Computed values

| crystal | symmetry | experiment | method | Mn spin magnetic moment m_s [μB] | As spin magnetic moment m_s [μB] |
|---|---|---|---|---|---|
| α-MnAs | P63/mmc | ordered moment = 3.3 μB (for Mn, at 4 K, by neutron diffraction), ordered moment = 0.23 μB (NiAs type, for As, induced, antiparallel to Mn moment, neutron diffraction) | DFT-HSE06 | 4.19 | 0.27 |